Computed values

Crystal & Space group & System & measured & Theory & Remark & Result \\
\hline
NbAlCo4 & Pmma & 2 + 2 superlattice & - & PBEsol & - & D(E) averaged from about 0.4 eV below to about 0.4 eV above E$_{F}$ 1.318 states/eV per atom; spin polarisation in the vicinity of the Fermi level -32.50 %; maximum local spin moment 0.837 μB \\
Ga1 Ge1 Si1 Y1 & P4/mmm & m/n superlattice, m = 2, n = 2 & - & r2SCAN & - & formation energy -0.36 eV/atom \\
Ag1 Bi2 Hg1 Sr2 & P3m1 & m/n superlattice, m = 2, n = 2 & - & TASK & - & calculated VBM–CBM gap 0.00 eV \\
Gd2BiO2 & I4/mmm & - & - & PBEsol & - & formation energy -2.73 eV/atom \\
Fe1 Ga1 Hf1 Ir1 & F$\bar{4}$3m & - & - & PBEsol & - & formation energy -0.63 eV/atom \\
H8 Lu2 Sr1 & P4/mmm & - & - & PBEsol & - & volume per atom 13.2 Å³ per atom \\
Ir2TeSeF2 & P3m1 & 1 + 1 superlattice & - & LDA & - & calculated VBM–CBM gap 0.97 eV \\
Al1 Au2 Hf4 In1 & P4/mmm & m/n superlattice, m = 1, n = 1 & - & PBEsol & - & formation energy -0.40 eV/atom \\
Mn1 Rh1 Zn2 & P4/mmm & - & - & LDA & - & calculated VBM–CBM gap 0.00 eV \\
N1 O1 Y8 & P$\bar{1}$ & m/n superlattice, m = 2, n = 2 & - & r2SCAN & - & formation energy -0.90 eV/atom \\
Ge1 Pt2 Sr1 & R$\bar{3}$m & - & - & PET-OMat-S (machine-learned potential) & - & Voigt–Reuss–Hill shear modulus 27.85 GPa; E$_{Hill}$ 74.53 GPa; single-crystal elastic constant C11 152.9 GPa; single-crystal elastic constant C12 87.55 GPa; single-crystal elastic constant C13 34.26 GPa; single-crystal elastic constant C33 104.5 GPa \\
Al1 Ga2 Ir2 La1 Y1 & Cm & m/n superlattice, m = 2, n = 2 & - & r2SCAN & - & average nearest-neighbor distance for lanthanum atoms 2.942 Å; average nearest-neighbor distance for yttrium atoms 2.971 Å \\
B1 Cr2 & I4/mcm & - & volume 9.67 Å³/atom (diffraction) & MACE-MPA-0 (machine-learned potential) & - & volume per atom 9.4 Å³ per atom \\
Ga1 In1 K2 S4 & P1 & m/n superlattice, m = 2, n = 2 & - & r2SCAN & doubtful: the cells may differ in a second way, such as a distortion that only some of them made, so their differences needn't come from the stated change & calculated VBM–CBM gap 3.09 eV \\
Cd1 O6 Ti2 Zn1 & R3 & m/n superlattice, m = 1, n = 1 & - & AM05 & - & hole eff. mass (directional harmonic avg.) 1.745 m_0 \\
Ca2 O6 Si1 Zr1 & P4/mmm & m/n superlattice, m = 2, n = 2 & - & AM05 & - & calculated VBM–CBM gap 3.13 eV \\
CoNiSi2 & P21 & - & - & PBEsol & - & calculated VBM–CBM gap 0.00 eV \\
Cu3 Fe1 Se4 & P$\bar{4}$3m & - & - & HSE06 & - & formation energy -0.28 eV/atom \\
ordered Zr$_{0.5}$Hf$_{0.5}$Si & Pmn2$_{1}$ & - & - & PET-MAD-S 1.6 (machine-learned potential) & - & formation energy -0.93 eV/atom \\
L12 CrPt$_{3}$ & Pm$\bar{3}$m & - & volume 14.52 Å³/atom (diffraction) & LDA & - & volume per atom 14.0 Å³ per atom \\
C1 In1 Lu3 & Pm$\bar{3}$m & - & - & WC & doubtful: the average over energy may be far from the value at the Fermi level itself, and can even change the other way & D(E) averaged from about 0.4 eV below to about 0.4 eV above E$_{F}$ 0.283 states/eV per atom \\
Ba2ZnHgO4 & P2/m & 1 + 1 superlattice & - & PBEsol & - & volume per atom 22.6 Å³ per atom \\
Mn & P6/mmm & - & - & PBEsol & - & D(E) averaged from about 0.4 eV below to about 0.4 eV above E$_{F}$ 1.181 states/eV per atom \\
Ge2 Hf1 Ni2 V1 & Pmm2 & m/n superlattice, m = 1, n = 1 & - & PET-OMat-S (machine-learned potential) & - & Voigt–Reuss–Hill shear modulus 74.18 GPa; E$_{Hill}$ 191.0 GPa; Poisson's ratio (Voigt–Reuss–Hill average) 0.287; longitudinal acoustic velocity (polycrystalline average) 5.117 km/s; isotropic aggregate V$_{S}$ 2.796 km/s; Θ$_{D}$ (elastic) 382.0 K \\